Simulation summary

[r2SCAN0] melonite (nickel ditelluride): μ_spin(Ni) = 1.00 μ_B
[r2SCAN+D3] NiCr2O4 (space group Fd-3m) (remark: D3 may have made this false): μ_spin(Ni) = 1.58 μ_B, μ_spin(Cr) = 2.37 μ_B; vs lab value: NiCr2O4 (Fddd): ordered moment = 1.83 μB (for Ni, 2 K, neutron powder diffraction), ordered moment = 1.49 μB (for Cr, 2 K, neutron powder diffraction)